Calculated properties

We ran PET-MAD-S 1.6 (machine-learned potential) on Ti2CdC (space group P63/mmc) and found that its V/N is 15 A^3/atom. We ran BEEF-vdW on GaAl2N3 (space group Imm2) (under 12 GPa pressure) and found that its calculated E_g is 3.6 eV. Measurements on GaAl2N3 (alloy, P63mc) find a band gap of 4.87 eV (film, optical transmittance and reflectance).